Calculated properties

YLiSTe (R3̄m, #166)
functional: r²SCAN
remark: without LO-TO splitting
highest-frequency Γ mode without LO–TO splitting: 320 cm⁻¹

MoMn₂Al (Fm3̄m, #225)
functional: PBEsol
remark: without LO-TO splitting
highest-frequency Γ mode without LO–TO splitting: 363 cm⁻¹

Au₂ZnSnS₃Se (P1, #1)
functional: PET-MAD-S 1.6 (machine-learned potential)
remark: without LO-TO splitting
highest-frequency Γ mode without LO–TO splitting: 331 cm⁻¹

W₂Nb (Cmcm, #63), +2.4% biaxial strain in the (100) plane, other dimensions held
functional: r²SCAN
remark: without LO-TO splitting
highest-frequency Γ mode without LO–TO splitting: 234 cm⁻¹

MgSc₂In (Pmmm, #47)
functional: HSE12s
remark: without LO-TO splitting
highest-frequency Γ mode without LO–TO splitting: 254 cm⁻¹

VW (Fd3̄m, #227), -0.75% biaxial strain in the (111) plane
functional: PET-OMat-S (machine-learned potential)
remark: without LO-TO splitting
highest-frequency Γ mode without LO–TO splitting: 285 cm⁻¹

Sr₂LaBiO₆ (R3̄, #148), on the lattice of Ca2LaBiO6
functional: r²SCAN
remark: without LO-TO splitting
highest-frequency Γ mode without LO–TO splitting: 689 cm⁻¹

B₄PAsSb₂ (R3m, #160)
functional: r²SCAN
remark: without LO-TO splitting
highest-frequency Γ mode without LO–TO splitting: 754 cm⁻¹

CaAg₄P₂ (Cmmm, #65), +1.6% biaxial strain in the (001) plane
functional: PET-MAD-S 1.6 (machine-learned potential)
remark: without LO-TO splitting
highest-frequency Γ mode without LO–TO splitting: 344 cm⁻¹

Nb₆PtSn (Pm3̄, #200)
functional: PBEsol
remark: without LO-TO splitting
highest-frequency Γ mode without LO–TO splitting: 231 cm⁻¹

SrZn₃Al (I4mm, #107)
functional: PET-OMat-S (machine-learned potential)
remark: without LO-TO splitting
highest-frequency Γ mode without LO–TO splitting: 246 cm⁻¹

AlB2 (P6/mmm)
functional: r²SCAN
remark: without LO-TO splitting
highest-frequency Γ mode without LO–TO splitting: 997 cm⁻¹
measured: highest zone-centre phonon = 980 cm⁻¹ (hexagonal AlB2-type, Raman scattering)

ordered InP₀.₂As₀.₈ (I4̄m2, #119), +1.2% biaxial strain in the (001) plane
functional: PBEsol
remark: without LO-TO splitting
highest-frequency Γ mode without LO–TO splitting: 294 cm⁻¹

ordered K₀.₅Rb₀.₅IO₃ (Pm, #6)
functional: SevenNet-l3i5 (machine-learned potential)
remark: without LO-TO splitting
highest-frequency Γ mode without LO–TO splitting: 762 cm⁻¹

ordered Cs₂Sr₂As₀.₅P₀.₅Bi (I4mm, #107)
functional: HSE06
remark: without LO-TO splitting
highest-frequency Γ mode without LO–TO splitting: 185 cm⁻¹

ordered Hf₀.₅Zr₀.₅Rh₂ (F4̄3m, #216)
functional: HSE06
remark: without LO-TO splitting
highest-frequency Γ mode without LO–TO splitting: 314 cm⁻¹

B2 RhAl (Pm-3m)
functional: optPBE-vdW
remark: without LO-TO splitting
highest-frequency Γ mode without LO–TO splitting: 268 cm⁻¹

YNiHgSn2 (I-4m2)
functional: SevenNet-l3i5 (machine-learned potential)
remark: without LO-TO splitting
highest-frequency Γ mode without LO–TO splitting: 184 cm⁻¹

In4GaAs4Sb (I-4m2), +0.75% biaxial strain in the (001) plane
functional: PBEsol
remark: without LO-TO splitting
highest-frequency Γ mode without LO–TO splitting: 230 cm⁻¹

ordered ZrPdAgIn₀.₅Al₀.₅ (P4̄m2, #115)
functional: MACE-MPA-0 (machine-learned potential)
remark: without LO-TO splitting
highest-frequency Γ mode without LO–TO splitting: 229 cm⁻¹

Nb2TiMo (F-43m)
functional: PET-OMAD-S (machine-learned potential)
remark: without LO-TO splitting
highest-frequency Γ mode without LO–TO splitting: 251 cm⁻¹

K2ZnGeO4 (I-4)
functional: PBEsol
remark: without LO-TO splitting
highest-frequency Γ mode without LO–TO splitting: 748 cm⁻¹
measured: K2ZnGeO4 (Pca21): highest zone-centre phonon = 801.5 cm⁻¹ (powder, Raman)

In2Al4P3As3 (P3m1), +1% biaxial strain in the (0001) plane
functional: r²SCAN
remark: without LO-TO splitting
highest-frequency Γ mode without LO–TO splitting: 455 cm⁻¹

ordered K₂Te₀.₅Se₀.₅ (P4/mmm, #123), on the lattice of Rb4TeSe
functional: HSE06
remark: without LO-TO splitting
highest-frequency Γ mode without LO–TO splitting: 128 cm⁻¹